First-principles data

PBEsol gives FrTlI2 in R-3m a direction-averaged optical dielectric constant of 4.130, a static refractive index n(0) averaged over directions of 2.032 and a refractive index difference n_e − n_o of -0.089. r2SCAN+D3(BJ) predicts that Cs2NaAlBr5F in I4mm (remark: doubtful: the cell and its end members may not have kept one structure) has a Cs2NaAlF6–Cs2NaAlBr6 mixing energy (Fm-3m endmembers as reference) of 12.12 meV per atom. HSE06 gives MoW2Ru3Ni6 in C2/m an E_f of 0.06 eV/atom. r²SCAN gives MgAl2O4 in Imma a lowest zone-center optical phonon frequency (negative if imaginary) of 237.7 cm⁻¹, an orientation-averaged phonon thermal conductivity at 300 K of 47.50 W/(m·K) and an average lattice thermal conductivity of the isotopically pure crystal at 300 K of 48.38 W/(m·K). In the lab, MgAl2O4 (Fd-3m) shows a thermal conductivity of 19 W/(m K) (295 K). HSE06 gives Ba2MnTeO6 in Fm-3m (remark: not the ground state; without LO-TO splitting) a highest Γ-point phonon frequency of 715 cm⁻¹. r²SCAN predicts that Mg6La4CuAg in Fmm2 has an E_f of -0.10 eV/atom. r²SCAN gives CaZnGeSe4 in I-4 a static relative permittivity of 9.8. OFR2 predicts that A15 Cr3Si (-2% (111) biaxial strain) has an average DOS within approximately ±0.2 eV of the Fermi level of 0.650 states/eV per atom, a strain energy of 15.40 meV per atom and an avg. in-plane stress (+ = tension) of -11.54 GPa. r²SCAN predicts that Sn6STe5 in P-3m1 (at the lattice parameters of Pb6STe5) (remark: without LO-TO splitting) has a highest Γ-point phonon frequency of 165 cm⁻¹. PBEsol gives BaPtCuZn in R3m an incompressibility of 62 GPa. PET-OMat-S (machine-learned potential) predicts that Al5P4As in I-4m2 has a lowest zone-center optical phonon frequency (negative if imaginary) of 85.13 cm⁻¹, an orientation-averaged phonon thermal conductivity at 300 K of 43.29 W/(m·K), a κ_L perpendicular to c at 300 K of 51.84 W/(m·K) and an average lattice thermal conductivity of the isotopically pure crystal at 300 K of 43.29 W/(m·K). HISS predicts that LiAgGa2S4 in I-42m (remark: without LO-TO splitting) has a highest Γ-point phonon frequency of 393 cm⁻¹. HSE06 predicts that Ba3SrH6Br2 in Cm (remark: doubtful: it includes the strain energy of another functional's geometry) has a Ba2H3Br–Sr2H3Br mixing energy (P-3m1 endmembers as reference) of 5.977 meV per atom. HSE06 predicts that MgZn3Si2O8 in Cm has a computed bandgap energy of 4.57 eV. MACE-MPA-0 (machine-learned potential) gives GeSi10C in P3m1 (+1.5% (11-20) biaxial strain, out-of-plane dimension fixed) a strain energy of 5.017 meV per atom and an avg. in-plane stress (+ = tension) of 2.723 GPa. r²SCAN gives Ga3Al2AsSb4 in R3m (-0.8% axial strain in the [0001] direction) a lowest zone-center optical phonon frequency (negative if imaginary) of 35.55 cm⁻¹. DD-r2SCANH gives NaRb2TlF6 in R-3 (-0.75% (0001) biaxial strain) a computed lowest direct band-gap energy E_dir of 8.987 eV. PET-OMAD-S (machine-learned potential) predicts that In3AlP2 in Ibam has a lowest zone-center optical phonon frequency (negative if imaginary) of 28.03 cm⁻¹. PBEsol predicts that CaYAgSSe2 in Cmcm has an electron effective mass of 0.77 m0. r²SCAN gives In2TaAsO8 in Cmmm (remark: doubtful) an electron effective mass of 0.59 m0. PET-MAD-S 1.6 (machine-learned potential) predicts that Ta10MoW in C2/m (+0.75% (001) biaxial strain) has a volume per atom of 17.8 Å^3/atom. PBEsol predicts that Y6In3PN2 in C2/m has a lowest zone-center optical phonon frequency (negative if imaginary) of 54.76 cm⁻¹. r2SCAN+rVV10 gives HfSnSSe3 in P3m1 (at 1.5 gigapascals) (remark: without LO-TO splitting) a highest Γ-point phonon frequency of 305 cm⁻¹. r²SCAN predicts that ZrPdSn in F-43m (+2% (111) biaxial strain, out-of-plane dimension fixed) has a lowest zone-center optical phonon frequency (negative if imaginary) of 159.5 cm⁻¹. r²SCAN gives Cu5Si in P-62m (-1% uniaxial strain along [11-20]) (remark: without LO-TO splitting) a highest Γ-point phonon frequency of 297 cm⁻¹. PBEsol predicts that SrCaS2 in R-3m (+2% (10-10) biaxial strain) has a volume per atom of 25.0 Å^3/atom. PBEsol gives PbGe9 in R3m an average DOS within approximately ±0.2 eV of the Fermi level of 0.091 states/eV per atom. r2SCAN+rVV10 gives W2PtNi in Pmm2 an E_f of -0.07 eV/atom. OFR2 predicts that NbRh2Al3 in P4/mmm has a volume per atom of 14.2 Å^3/atom. evGW0@r2SCAN gives β-cristobalite SiO2 in I-42d (+3% shear strain between [110] and [001]) a computed bandgap energy of 9.43 eV. As measured, unstrained SiO2 (phase not stated) has a band gap of 9.0 eV (300 K). r2SCAN+D4 predicts that InGa3As4 in Pmm2 has a volume per atom of 23.8 Å^3/atom. PET-OMAD-S (machine-learned potential) predicts that Li2GeSe2Te in Imm2 has an E_f of -0.68 eV/atom.